- GdFeO3-type YTiO<sub>3</sub>: r2SCAN0 volume per atom 11.4 Å3/atom [measured: volume 11.47 Å³/atom (127 K, diffraction)]